Calculated properties

| Compound | Space group | Case | Method | Remark | Result | expt. |
|---|---|---|---|---|---|---|
| Mo2S3Se | P21/m | sheet, 2 layers | DFT (LDA) | - | computed E_gap 1.22 eV | Mo2S3Se (alloy, P63/mmc): optical gap = 1.79 eV (1 layer, photoluminescence) |
| zinc-blende GaBi | F-43m | (110) surface, 6.7 Å film | DFT-PBEsol | - | electron work function 4.25 eV | - |
| TiN(001) surface | - | 14.6 Å film | MEAM (force field) | - | surface energy γ 1.30 J m-2 | - |
| AlScN2 | Cm | - | hybrid DFT (HSE06) | - | computed E_gap 4.12 eV | - |
| orthorhombic ZrSrO3 | Pnma | - | MACE-MPA-0 (machine-learned potential) | - | enthalpy of formation -3.41 eV atom⁻¹ | formation enthalpy = -1778.2 kJ/mol (298 K) |
| Fe3Mn3HfSi6 | P2 | - | DFT (LDA) | not the ground state; doubtful: it includes the strain energy of another functional's geometry | enthalpy of formation -0.58 eV atom⁻¹ | - |
| PtTiSiGe | Pmn21 | - | DFT-PBE | - | a-axis lattice constant 3.659 Å; b 5.642 Å; lattice parameter c 6.311 Å; ρ 8.760 g/cm³; mean nearest-neighbor separation 2.547 Å; minimum nearest-neighbour distance 2.505 Å | - |
| GeSi7 | R3 | substitutional C on the Ge site, 1 in 4 | DFT (r2SCAN) | - | DOS within ~0.4 eV of E_F 0.091 states/eV per atom | - |
| zinc-blende CdSe | F-43m | (110) surface, 4.3 Å film | SevenNet-0 (machine-learned potential) | - | surface energy γ 0.22 J m-2 | - |
| Mg3SeTe2 | Imm2 | Li substituting for Mg (next to 1 Se and 3 Te), 1 in 15 | PET-OMat-S+D3(BJ) (machine-learned potential) | - | substitution energy E_sub 0.42 eV | - |
| ZrTiO4 | I-4m2 | neutral Ti-on-Zr antisite, 30-atom cell, from the pure elements | MACE-MPA-0 (machine-learned potential) | - | ΔE_f 0.83 eV | - |
| In2AlScO6 | R3 | - | DFT-PBEsol | - | average high-frequency dielectric constant 4.494; long-wavelength index of refraction (isotropic average) 2.120; birefringence (n_e − n_o) -0.081 | - |
| BiSb3Se6 | - | sheet | HSE06@PBE | - | computed E_gap 1.05 eV | - |
| TiTaZr2Si8 | C222 | - | PET-OMat-S (machine-learned potential) | - | Hill shear modulus 100.8 GPa; E_Hill 242.4 GPa; highest Gamma-point phonon wavenumber of the calculated cell 396.1 cm-1; mixing enthalpy with respect to F222 ZrTiSi4 and F222 ZrTaSi4 -2.345 meV/atom; Voigt-Reuss-Hill Poisson ratio ν_VRH 0.202; longitudinal acoustic velocity (polycrystalline average) 6.910 km/s | - |
| hcp Sc(0001) surface | - | 10.2 Å film | rSCAN | - | electron work function 3.80 eV | Sc (P63/mmc): work function = 3.5 eV |
| B2Nb2S7O | Cm | - | MACE-MPA-0 (machine-learned potential) | - | shear sound speed (polycrystalline) 2.723 km/s; θ_D^el 349.5 K | - |
| SnTiS4 | C2/m | - | PBE+D3(BJ) | - | a-axis lattice constant 22.95 Å; b 3.523 Å; lattice parameter c 6.248 Å; ρ 4.005 g/cm³; mean nearest-neighbor separation 2.467 Å; conventional unit cell angle β 104.7 deg | - |
| Bi2La | Cmce | substitutional Zr on the La site, 1 in 8 | DFT (r2SCAN) | - | DOS within ~0.4 eV of E_F 0.348 states/eV per atom | - |
| Sn3GeO4 | P21 | - | rev-vdW-DF2 | - | average volume per atom 18.2 Å3/atom | - |
| Cu3Sn | - | (0001) film, about 8 Å thick, with Ir for the outermost Sn | HSEsol | - | electron work function 5.21 eV | - |
| GeSiO4 | Pc | - | WC | - | computed E_gap 3.99 eV | - |
| TiZrSi2 | Pmc21 | - | DFT (LDA) | doubtful: it includes the strain energy of another functional's geometry | enthalpy of formation -0.88 eV atom⁻¹ | - |
| SnGeBi2Sb2Te8 | C2/m | - | PET-MAD-S 1.6 (machine-learned potential) | - | K_0 43 GPa | - |
| Li2HOI(001) surface | Pnma | 13.2 Å film | hybrid DFT (HSE06) | - | electron affinity χ 1.75 eV | - |
| Sb3GaSe4Te2 | Cm | - | r2SCAN+D3(BJ) | - | enthalpy of formation -0.26 eV atom⁻¹ | - |
| NbTa2C3(10-10) surface | P-3m1 | 5.5 Å film | optB88-vdW | doubtful: it includes the strain energy of another functional's geometry | surface energy γ 3.54 J m-2 | - |
| CoMnS2(10-10) surface | P-3m1 | 8.5 Å film | DFT-PBE | - | DOS within ~0.2 eV of E_F 0.630 states/eV per atom; electron spin polarization in an energy window around E_F 22.14 %; maximum spin magnetic moment on a single atom 2.711 μB | - |
| Na3SbSe2S2 | Fmm2 | - | DFT-PBE | - | average high-frequency dielectric constant 5.211; long-wavelength index of refraction (isotropic average) 2.283 | - |
| VTiO4 | Cmmm | - | DFT (r2SCAN) | - | DOS within ~0.4 eV of E_F 0.378 states/eV per atom; electron spin polarization in an energy window around E_F 99.51 %; maximum spin magnetic moment on a single atom 1.014 μB | - |
| BiKO3 | R-3 | - | mBJ | doubtful | hole effective mass (harmonic mean over directions) 6.936 m_0 | - |
| MoN(11-20) surface | P63/mmc | 4.3 Å film | vdW-DF-cx | - | DOS within ~0.2 eV of E_F 0.457 states/eV per atom | - |
| YSc2In2N5 | Imm2 | - | DFT (LDA) | doubtful: it includes the strain energy of another functional's geometry | mixing enthalpy with respect to Immm Sc3In2N5 and Immm Y3In2N5 18.01 meV/atom | - |